PET-OMat-S (machine-learned potential) gives Sn4GeTe5 (I4, #79) a formation energy per atom of -0.25 eV/atom.
SevenNet-l3i5 (machine-learned potential) predicts that tungsten digermanide (I4/mmm, #139) (biaxially strained by +1% in the (001) plane) has a lowest optical-branch frequency at the BZ center (negative for an imaginary mode) of 111.2 cm⁻¹.
r²SCAN gives MnSnF6 (P-1, #2) (remark: not the ground state) a total magnetic moment per atom of 0.62 μ_B/atom.
SevenNet-l3i5+D3(BJ) (machine-learned potential) predicts that YZn3InO6 (R3m, #160) has a V/N of 13.6 Å^3/atom.
SG4 predicts that CrB3 (R-3m, #166) has a computed energy gap of 0.00 eV.
PET-MAD-S 1.6 (machine-learned potential) gives MgLi2TiSe4 (I-4, #82) a formation energy per atom of -1.35 eV/atom.
SG4 predicts that SnGe4SSe4 (R3m, #160) (remark: doubtful: it relaxed to a cell whose proportions differ from the given one's by over 8%) has a formation energy per atom of -0.29 eV/atom.
PBEsol predicts that Mn3Ge (I4/mmm, #139) (biaxially strained by -1% in the (100) plane) (remark: not the ground state; without LO-TO splitting) has a highest Γ-point phonon frequency of 325 cm⁻¹.
r2SCAN+rVV10 predicts that Nb3Se2Te4 (P3m1, #156) has a mass density of 6.650 g/cc, a mean nearest-neighbour distance of 2.736 Å, a unit-cell edge length a of 3.601 Å, a c-axis length of 21.06 Å and an avg. NN distance at the Nb site (6 neighbors) of 2.737 Å.
r²SCAN predicts that TiHfNi (Fmmm, #69) has a formation energy per atom of -0.27 eV/atom.
PBEsol gives Mg3CdS4 (P-43m, #215) (-1.5% [001] uniaxial strain) (remark: without LO-TO splitting) a highest Γ-point phonon frequency of 343 cm⁻¹.
r²SCAN gives YTi2TaO8 (I-4m2, #119) a mass density of 5.512 g/cc, a mean nearest-neighbour distance of 1.860 Å, a unit-cell edge length a of 6.858 Å, a c-axis length of 6.323 Å and an avg. NN distance at the Ti site (4 neighbors) of 1.804 Å.
PET-OMat-S (machine-learned potential) predicts that LaSc4 (I4/mmm) has a bulk modulus of 42 GPa.
PBEsol gives purple plague (AuAl2) (Fm-3m, #225) (biaxially strained by +1.2% in the (001) plane) (remark: without LO-TO splitting) a highest Γ-point phonon frequency of 275 cm⁻¹.
PBEsol predicts that V2SiSb3 (P-4m2, #115) has an in-plane ρλ product of 24.37 10⁻¹⁶ Ω m², an out-of-plane (c-axis) ρλ product of 31.80 10⁻¹⁶ Ω m², a ν_VRH of 0.257, a polycrystalline longitudinal sound velocity of 5.265 km/s, a transverse sound velocity v_t of the polycrystalline aggregate of 3.012 km/s and a θ_D from elastic constants of 379.6 K.
EAM (force field) predicts that Pt4AgTiCu4 (Pmmm, #47) (P = 20 GPa) has a lowest optical-branch frequency at the BZ center (negative for an imaginary mode) of 34.42 cm⁻¹.
HSE06 gives TiW3 (Fm-3m, #225) a computed energy gap of 0.00 eV.
N12 gives CaZnSbH (R-3m, #166) an electron effective mass of 0.48 m₀.
PBEsol gives CaSn2 (P-3m1) a lowest optical-branch frequency at the BZ center (negative for an imaginary mode) of 134.6 cm⁻¹.
r²SCAN gives VRu5 (Cmmm, #65) an electronic density of states near the Fermi level (within about 0.2 eV) of 1.040 states/eV per atom.
PBEsol predicts that AgIn2Ga (Cm, #8) (remark: without LO-TO splitting) has a highest Γ-point phonon frequency of 173 cm⁻¹.
HSE06 predicts that TaNO (C2/m) (-1.5% uniaxial strain along [001]) has a computed energy gap of 3.42 eV. Experiment gives unstrained TaNO (C2/m) an optical gap of 2.15 eV (roughly, at an unstated temperature).
r²SCAN gives In2AsN (P4/mmm) an electronic density of states near the Fermi level (within about 0.4 eV) of 0.411 states/eV per atom and a highest Gamma-point phonon wavenumber of the calculated cell of 262.0 cm⁻¹.
r²SCAN predicts that SrPbCu2P2 (P-3m1, #164) (lattice fixed to that of SrPbCu2As2) (remark: without LO-TO splitting) has a highest Γ-point phonon frequency of 204 cm⁻¹.
r²SCAN gives Na2LaBiTe2S2 (P2/m) (remark: doubtful: two programs disagree under PBEsol) a hole effective mass m_h* harmonically averaged over directions of 0.526 m₀.
CAM-B3LYP predicts that NaCuAl2O4 (R-3m) (1 + 1 superlattice) has a computed energy gap of 6.97 eV.
r²SCAN gives MoSi2-type Ti2Pd (I4/mmm, #139) (biaxially strained by -3% in the (100) plane) an electronic density of states near the Fermi level (within about 0.2 eV) of 0.633 states/eV per atom, a mean carrier speed at the Fermi energy of 4.133 10⁵ m/s, an E_strain of 21.77 meV/atom and a mean in-plane stress (negative in compression) of -7.332 GPa.
r2SCAN+SOC predicts that Cd5S2SeTe2 (I-4m2, #119) has a computed energy gap of 0.68 eV.
PET-OMat-S (machine-learned potential) gives Cd6MgTe7 (R3m) a bulk modulus of 35 GPa.
PBEsol predicts that Ga4Al3P7 (R3m, #160) has an electron effective mass of 0.37 m₀.
HSE06 predicts that HfNiSi (P4/nmm) has a V/N of 14.7 Å^3/atom.
r²SCAN predicts that Mn2CoAl (F-43m, #216) (-1% [001] uniaxial strain) (remark: without LO-TO splitting) has a highest Γ-point phonon frequency of 338 cm⁻¹.